DFT results

| compound | symmetry | system | measured | theory | remark | maximum zone-center phonon frequency (no LO-TO splitting) [cm⁻¹] |
|---|---|---|---|---|---|---|
| fluorite-type cobalt disilicide | Fm-3m | under +6.75% shear between [110] and [001] | - | PET-OMat-S (machine-learned potential) | without LO-TO splitting | 355 |
| K3VO4 | I-42m | - | - | LDA+U | without LO-TO splitting | 833 |
| Al5P2AsSb2 | R3m | - | - | PET-OMat-S (machine-learned potential) | without LO-TO splitting | 426 |
| InCd2Co4Mn | Pmmm | - | - | DFT-r2SCAN | doubtful; without LO-TO splitting | 254 |
| Al4N2PAs | P3m1 | on the lattice of Ga4N2PAs | - | DFT-PBEsol | without LO-TO splitting | 678 |
| Zn3CdS3Te | Cm | -1.5% uniaxial deformation along [100] | - | DFT-r2SCAN | without LO-TO splitting | 307 |
| Ca2AuBi | Fm-3m | - | - | DFT-PBEsol | without LO-TO splitting | 175 |
| Sn3SSe2 | C2/c | - | - | PET-OMAD-S (machine-learned potential) | without LO-TO splitting | 166 |
| hcp titanium | - | -1% uniaxial deformation along [11-20] | - | DFT-HSE06 | without LO-TO splitting | 179 |
| In3GaAlP5 | Cm | at 6 GPa | - | DFT-r2SCAN | without LO-TO splitting | 465 |
| PdTiZr2Si4 | Pm | - | - | DFT-PBEsol | without LO-TO splitting | 418 |
| Nb2Ba2Se2OF2 | I4/mmm | - | - | MACE-MPA-0 (machine-learned potential) | without LO-TO splitting | 468 |
| Ga2Ti4VTa | I4/mmm | -2% (001) biaxial strain | - | DFT-PBEsol | without LO-TO splitting | 283 |
| CuGePSe | R3m | - | - | DFT-PBEsol | without LO-TO splitting | 376 |
| ZrBaN2 | P4/nmm | - | - | DFT-r2SCAN | without LO-TO splitting | 716 |
| Al5Ni4Pt | P4/mmm | - | - | DFT-PBEsol | without LO-TO splitting | 372 |
| FeInB2O6 | R-3 | uniaxial ε_[11-20] = +2%, ε_⊥ = 0 | - | DFT-HSE06 | not the ground state; without LO-TO splitting | 1237 |
| AuTi6Te2 | P-62m | - | - | PET-OMAD-S (machine-learned potential) | without LO-TO splitting | 291 |
| Ga3Fe2 | P-3m1 | - | - | HSEsol | without LO-TO splitting | 289 |
| Ta3Ru4Cu | Pmmm | - | - | DFT-HSE06 | without LO-TO splitting | 238 |
| Ga4HgSb4S | R3m | - | - | DFT-PBEsol | without LO-TO splitting | 329 |
| RuNiGe2 | Fm-3m | - | - | PET-OMat-S (machine-learned potential) | without LO-TO splitting | 175 |
| CoSc3 | P63/mmc | same cell size and shape as Sc3Sn | - | DFT-PBEsol | doubtful: the cells may be in different spin or electronic states, so their differences needn't come from the stated change; without LO-TO splitting | 236 |
| Cu3Au-type InPt3 | - | +0.75% uniaxial deformation along [111] | - | DFT-HSE06 | without LO-TO splitting | 185 |
| ZnO (zinc oxide) | P3m1 | +1.2% (0001) biaxial strain | ZnO (P63mc): highest zone-centre phonon 552 cm⁻¹ (the silent B1 mode, at 10 K, by inelastic neutron scattering, on a single crystal) | DFT-PBEsol | without LO-TO splitting | 529 |
| Cs2ZnGeTe4 | I-42m | - | - | DFT-r2SCAN | without LO-TO splitting | 230 |
| ZnAlSbTe | R3m | - | - | PET-OMat-S (machine-learned potential) | without LO-TO splitting | 306 |
| Al2Ir2Ge | P-3m1 | - | - | DFT-r2SCAN | without LO-TO splitting | 362 |
| PdSO4 (palladium sulfate) | C2/c | - | - | DFT-PBEsol | without LO-TO splitting | 1084 |
| α-cristobalite SiO2 | P41212 | - | highest zone-centre phonon 1196 cm⁻¹ (powder, infrared spectroscopy) | DFT-PBEsol | without LO-TO splitting | 1184 |
| Ag2Cu2Ca | I4/mmm | - | - | DFT-PBEsol | without LO-TO splitting | 255 |
| ZnPd4La | Cmmm | - | - | PET-OMat-S (machine-learned potential) | without LO-TO splitting | 243 |